Simulation summary

We ran PET-OMat-S (machine-learned potential) on Ta5Nb4 (#139) and found that its polycrystalline shear modulus in the Voigt-Reuss-Hill approximation is 20.21 GPa, its Young's modulus E in the Hill approximation is 58.42 GPa, its elastic constant C11 is 226.9 GPa, its elastic constant C12 is 153.3 GPa, its elastic constant C13 is 153.2 GPa and its elastic constant C33 is 227.1 GPa.
When SiSe2 (#194) is calculated with rVV10, the enthalpy of formation is 0.11 eV per atom. Experiment gives SiSe2 (Ibam) a formation enthalpy of -180 kJ/mol (298 K, thermochemical tables).
We ran v2-sregTM on BiAsTe (#62) (remark: doubtful) and found that its harmonic mean of the directional hole effective masses is 0.208 m0.
We ran AK13 on akimotoite (MgSiO3) (#148) (-4.5% strain along the [1-100] axis, no transverse cell relaxation) and found that its electron effective mass is 0.48 m0.
When C9H9NO2 (#2) (biaxial ε∥ = +1.2%, (001) plane) is calculated with HSE06+D3, the longest N–X distance (X = first-shell neighbor) is 1.024 Å and the out-of-plane strain ε⊥ for the (001) orientation is -0.457 %.
We ran HSE06 on Sr3ZnO4 (#221) and found that its enthalpy of formation is -2.27 eV per atom.
When CoPt3 (#221) (biaxial ε∥ = +1%, (110) plane) is calculated with mTASK (remark: doubtful: the run may have ended in a false, metastable or unconverged electronic or spin state), the magnetic moment is 0.88 Bohr magnetons per atom. When unstrained Co0.25Pt0.75 (Pm-3m) is measured, the saturation moment per atom is 0.7 μB.
When Hf4MoWPb2 (#123) (biaxial ε∥ = +2%, (100) plane) is calculated with rMS-RPBEl, the computed bandgap energy is 0.00 eV.
When W2SSe3 (#8) is calculated with GFN1-xTB (tight binding), the energy relative to the Imm2 ordering is 2.002 meV atom⁻¹.
We ran r²SCAN on InGeTe3 (#148) (remark: doubtful) and found that its harmonic mean of the directional hole effective masses is 0.350 m0.
When MnAu5 (#65) is calculated with HSE06, the density of electronic states g(E) within roughly 0.2 eV on either side of the Fermi level is 0.274 states/eV per atom, the spin polarization near EF is -13.85 % and the maximum site-projected spin moment is 4.614 Bohr magnetons.
We ran PBEsol on Ti6CO2 (#162) and found that its elastic constant C33 is 343.5 GPa, its elastic constant C44 is 67.57 GPa, its Poisson's ratio (Voigt–Reuss–Hill average) is 0.314, its longitudinal sound speed in the polycrystalline material is 7.870 km s⁻¹, its transverse wave speed cT in a polycrystalline solid is 4.101 km s⁻¹ and its θD from elastic constants is 595.2 K.
We ran PBEsol on AcLaTl2Te3Se (#12) (biaxial ε∥ = +1%, (001) plane) and found that its harmonic mean of the directional hole effective masses is 0.273 m0, its E_strain is 1.011 meV atom⁻¹ and its mean in-plane stress (negative in compression) is 0.446 GPa.
We ran PBEsol on CoPd4Zn (P4/mmm) (at 12 GPa) and found that its computed bandgap energy is 0.00 eV.
When Zn4SSe2Te (#25) is calculated with HSE06, the computed minimum direct energy gap is 1.754 eV.
We ran PBEsol on Mo3CrN4 (#166) and found that its spin polarization near EF is 28.81 %.
We ran PBEsol+DMFT on BaMoWO6 (#149) and found that its computed bandgap energy is 0.00 eV.
We ran RS-DDH on Cd2Mg3S3Se2 (Imm2) and found that its computed minimum direct energy gap is 3.273 eV.
When Sc4PdPt2Ga (#166) (uniaxially strained by -1.5% along [0001]) is calculated with r²SCAN, the density of electronic states g(E) within roughly 0.2 eV on either side of the Fermi level is 0.521 states/eV per atom, the E_strain is 2.055 meV atom⁻¹ and the σ (uniaxial, tension positive) is -2.381 GPa.
We ran HSE06 on Pb3Au2Zn2P4 (#164) (shear strain of +2.4% between the [11-20] and [0001] directions) and found that its density of electronic states g(E) within roughly 0.4 eV on either side of the Fermi level is 0.145 states/eV per atom.
When TiNb3S6Se2 (#166) is calculated with r²SCAN, the volume per atom is 20.5 A^3/atom.
When oxammite (C2H10N2O5) (at 2 gigapascals) is calculated with HSE06+D3(BJ), the lowest q = 0 optical phonon frequency ν_opt (minus sign if imaginary) is 73.14 1/cm.
We ran r²SCAN-L on ReSTe (#216) and found that its computed minimum direct energy gap is 0.729 eV.
When BaSbTe2F (#14) (lattice fixed to that of BaSbSe2F) is calculated with optB88-vdW, the density of electronic states g(E) within roughly 0.4 eV on either side of the Fermi level is 0.261 states/eV per atom.